According to r²SCAN+D3(BJ), monoclinic Ca2LaTaO6 [No. 12] (remark: doubtful: it includes the strain energy of another functional's geometry) has a formation energy of -3.38 eV per atom. At the PET-OMAD-S (machine-learned potential) level, trigonal B2NP [No. 156] (+1% (10-10) biaxial strain) shows a lowest optical phonon at the zone centre (negative if imaginary) of 265.9 cm⁻¹. According to LAK, triclinic Sc2TaNbO8 [No. 2] (remark: doubtful: it includes the strain energy of another functional's geometry) has a formation energy of -3.49 eV per atom. At the PBEsol level, chalcopyrite zinc germanium dinitride (remark: without LO-TO splitting) shows a highest zone-center phonon frequency of 746 cm⁻¹. In the lab, ZnGeN2 (Pna21) shows a highest zone-centre phonon of 785.9 cm⁻¹ (single crystal, polarized micro-Raman). According to HISS, tetragonal CeSnO4 [No. 123] (-3% (001) biaxial strain) (remark: without LO-TO splitting) has a highest zone-center phonon frequency of 694 cm⁻¹. At the rSCAN level, cubic AgTeF6 [No. 225] (remark: doubtful: it includes the strain energy of another functional's geometry) shows a formation energy of -1.91 eV per atom. At the rVV10 level, PbCdTe2 [P3m1] shows a lattice constant a of 4.501 Å, a lattice constant c of 16.21 Å, a density of 6.713 g/cm³ and a mean distance to the nearest neighbour of 2.984 Å. According to r²SCAN+D3(BJ), cubic La4O [No. 221] has a volume of 27.5 Å³ per atom. At the HSE06 level, hexagonal Na2LiBi [No. 194] shows a calculated smallest direct gap of 0.497 eV. At the MEAM (force field) level, L12 TiAl3 [Pm-3m] (+1% uniaxial strain along [110]) shows a volume of 16.5 Å³ per atom. At the PBEsol level, C15 TaCo2 [Fd-3m] shows a formation energy of -0.26 eV per atom. According to HSE06, orthorhombic InGaSb2 [No. 25] (remark: doubtful: it includes the strain energy of another functional's geometry) has a formation energy of 0.04 eV per atom. At the HSE06+BSE level, rhombohedral LiPbF3 [No. 160] shows a refractive index at 589 nm with excitons of 2.004. At the PET-MAD-S 1.6 (machine-learned potential) level, M-yttrium orthoniobate shows a mean lattice thermal conductivity at 300 K of 4.696 W/(m K) and a mean lattice thermal conductivity at 300 K with a single isotope of each element of 4.698 W/(m K). According to GLLB-SC, BeMg3SeTeS2 [Cm] (+0.8% uniaxial strain along [010]) has a calculated smallest direct gap of 4.679 eV. According to LAK, Ti2TaRh [P4/mmm] has a density of states within about 0.2 eV of the Fermi level of 0.748 states/eV per atom and a mean Fermi velocity of 3.784 10⁵ m/s. At the HSE12s level, rhombohedral CsScC2S6 [No. 148] shows a calculated smallest direct gap of 2.292 eV. At the r²SCAN+SOC level, NbZnCu4 [F-43m] shows a volume of 13.0 Å³ per atom. According to r²SCAN, BaWS4 [I41/a] has a volume of 28.9 Å³ per atom. According to revTPSS, orthorhombic Mg2Hg2SSeTe2 [No. 35] has a mean electron effective mass of 0.09 electron masses. At the DD-PBE0 level, trigonal Sc2InN3 [No. 164] shows a calculated band gap of 1.74 eV. At the PBEsol level, cubic CuZnIn [No. 216] shows an elastic Debye temperature of 234.2 K. According to r²SCAN, β-gallia [No. 12] (+3% (010) biaxial strain) has a mean lattice thermal conductivity at 300 K of 14.15 W/(m K) and a mean lattice thermal conductivity at 300 K with a single isotope of each element of 14.27 W/(m K). As measured, unstrained Ga2O3 (β, C2/m) has a thermal conductivity of 21 W/(m K). At the HSEsol level, Tl3BiTe4 [I4/mmm] shows a calculated band gap of 0.00 eV. At the LDA level, tetragonal Zr2PbAsTe2 [No. 115] shows a volume of 22.7 Å³ per atom. According to OFR2, tetragonal HfV2N [No. 129] has a volume of 12.6 Å³ per atom. At the r²SCAN+rVV10 level, AgTi [P-6m2] shows a density of states within about 0.2 eV of the Fermi level of 0.673 states/eV per atom. According to HISS, trigonal TiNbP2 [No. 164] has a density of states within about 0.2 eV of the Fermi level of 0.546 states/eV per atom and a mean Fermi velocity of 3.969 10⁵ m/s. At the rev-vdW-DF2 level, α-dibismuth tritelluride (uniaxial [11-20] strain of +1.5%) (remark: without LO-TO splitting) shows a highest zone-center phonon frequency of 137 cm⁻¹. When unstrained Bi2Te3 (R-3m) is measured, the highest zone-centre phonon is 134 cm⁻¹ (single crystal, 298 K, A1g Raman mode, bulk, Raman spectroscopy). At the HISS level, trigonal Pb2SnSSe2 [No. 164] (-2% (10-10) biaxial strain) shows an energy relative to the unstrained cell of 6.806 meV/atom and a mean in-plane stress, positive in tension of -1.996 GPa. According to LDA, Ca3Ru2Au [P4/mmm] (remark: doubtful: it includes the strain energy of another functional's geometry) has a formation energy of 0.12 eV per atom. At the vdW-DF2 level, monoclinic TiVTa2C4 [No. 10] shows a density of states within about 0.2 eV of the Fermi level of 0.469 states/eV per atom.